Calculated properties

WC gives CoRu [P6₃/mmc] a DOS near EF (about ±0.2 eV) of 1.404 states/eV per atom, a spin polarization near the Fermi level of -14.76 % and a largest atomic spin magnetic moment of 1.239 μ_B.

PBE predicts that Cd4SSeTe2 [Pm] (+0.5% uniaxial strain along [010]) has an E_strain of 0.072 meV per atom and an axial stress under uniaxial loading (tensile positive) of 0.199 GPa.

PET-OMat-S (machine-learned potential) predicts that LuPtIn₂ [P4/mmm] has a C44 of 37.17 GPa and an isotropic Poisson ratio (VRH) of 0.347.

When unstrained NaBr (Fm-3m) is measured, the optical gap is 6.7 eV (lowest absorption peak). PBE gives NaBr [Fm3̄m] (constrained to the AgBr lattice) a calculated band gap of 4.37 eV.

PBEsol gives La₃FeAl₂O₉ [Cmmm] (+4.5% (001) biaxial strain, out-of-plane dimension fixed) a net magnetic moment μ of 0.27 Bohr magnetons per atom.

r2SCAN gives ordered Hf₀.₇₅Ti₀.₂₅O₂ [Pmm2] (remark: doubtful) an average electron effective mass of 3.36 m_0.

revTPSS gives a sheet of As (+3% uniaxial strain in its plane, at right angles to a shortest lattice vector) a VBM depth below vacuum of 4.59 eV.

HSE06 predicts that an ultrathin sheet of PtS₂ (constrained to the PtSe₂ lattice) has a VBM depth below vacuum of 6.83 eV.

r2SCAN predicts that AuCuO [Cmme] has a calculated band gap of 0.44 eV.

PBE+U gives Sr₂Mn₂Zn₅F₁₈ [P1̄] a lattice parameter a of 6.970 Å, a b-axis lattice constant of 7.453 Å and a c lattice constant of 7.728 Å.

PBEsol predicts that ordered W₀.₂Mo₀.₈C [Amm2] has a lattice parameter a of 2.810 Å, a b-axis lattice constant of 14.47 Å, a c lattice constant of 5.009 Å, a calculated density of 10.23 g cm⁻³, a mean distance to the closest neighbouring atom of 2.180 Å and a min. W–1NN distance of 2.179 Å.

PBEsol gives Al₂NP [P3m1] (+2.4% equibiaxial strain in (0001)) (remark: without LO-TO splitting) a highest optical phonon frequency at Γ of 643 cm⁻¹.

LDA gives KTlTeCl₆ [P4/nmm] a calculated density of 4.165 g cm⁻³, a mean distance to the closest neighbouring atom of 2.724 Å, a lattice parameter a of 6.905 Å and a c lattice constant of 9.764 Å.

PBEsol predicts that alpha-Ti₃AlC₂ (+0.75% equibiaxial strain in (0001)) has a volume per atom of 12.6 Å³ per atom.

r2SCAN gives an ultrathin sheet of MoSe₂ a calculated band gap of 0.00 eV.

Experimentally, unstrained ZrGeO4 (I41/a) has a volume of 10.41 Å³/atom (diffraction). SevenNet-0 (machine-learned potential) predicts that ZrGeO₄ [I4̄m2] (+1.5% equibiaxial strain in (110)) has a volume per atom of 13.2 Å³ per atom.

PBEsol gives InGa2As2Sb [P3m1] (remark: doubtful) a C44 of 25.33 GPa, an isotropic Poisson ratio (VRH) of 0.274, a HV (empirical estimate) of 4.457 GPa, a longitudinal sound velocity vl (polycrystalline) of 4.156 km/s, a polycrystalline transverse sound velocity of 2.319 km/s and a Debye temperature derived from elastic moduli of 257.8 K.

WC predicts that CdVO₃ [Cmcm] (remark: doubtful: it includes the strain energy of another functional's geometry) has a formation energy per atom of -1.87 eV atom⁻¹.

PBEsol predicts that Ta₃Sb₂ [R3̄m] has a volume per atom of 21.1 Å³ per atom.

PBE+D3(BJ) predicts that SnCl₄ [P2/c] has an average electron effective mass of 0.76 m_0.

PBE gives TiMoN2 [P-6m2] (+1.5% uniaxial strain along [0001]) a volume per atom of 10.0 Å³ per atom.

PBEsol predicts that GaLuO₃ [Imm2] (remark: doubtful) has a formation energy per atom of -2.80 eV atom⁻¹.

GFN1-xTB (tight binding) predicts that Si₄CGe₃ [Amm2] has a volume per atom of 19.7 Å³ per atom.

In experiments on unstrained PtCoO2 (delafossite, R-3m), a = 2.82, c = 17.8 Å. PBE gives delafossite PtCoO₂ (-1.5% equibiaxial strain in (0001)) a lattice parameter a of 2.810 Å, a c lattice constant of 18.05 Å, a calculated density of 11.54 g cm⁻³, a mean distance to the closest neighbouring atom of 1.930 Å, a min. Co–1NN distance of 1.902 Å and a longest Co–neighbour distance in the first coordination sphere of 1.902 Å.

LDA predicts that CuZn3O4 [C2/m] (-0.5% biaxial strain in the (001) plane) has a volume per atom of 9.4 Å³ per atom.

PBE+U predicts that Eu₅Sn₂P₆ [Pbam] has a volume per atom of 26.5 Å³ per atom.

RPBE gives B32 LiAl a volume per atom of 16.5 Å³ per atom.

PET-OMat-S (machine-learned potential) gives Li2SnWS6 [R3] a formation energy per atom of -0.64 eV atom⁻¹.

PBE predicts that NaV₂O₅ [Pmmn] (external pressure of 3 GPa) has a net magnetic moment μ of 0.12 Bohr magnetons per atom.

PBE gives Li2CdSiSe4 [I-4] (remark: without LO-TO splitting) a highest optical phonon frequency at Γ of 394 cm⁻¹.

PBEsol predicts that ReFePtNi [Pmmm] (remark: not the ground state) has a DOS near EF (about ±0.2 eV) of 1.282 states/eV per atom, an average vF of 2.533 10⁵ m/s, a spin polarization near the Fermi level of 7.52 % and a largest atomic spin magnetic moment of 2.178 μ_B.

r2SCAN predicts that Ba₂TiPbO₆ [Amm2] (+3% (001) biaxial strain, out-of-plane dimension fixed) has a mean in-plane normal stress in the tension-positive convention of 7.776 GPa.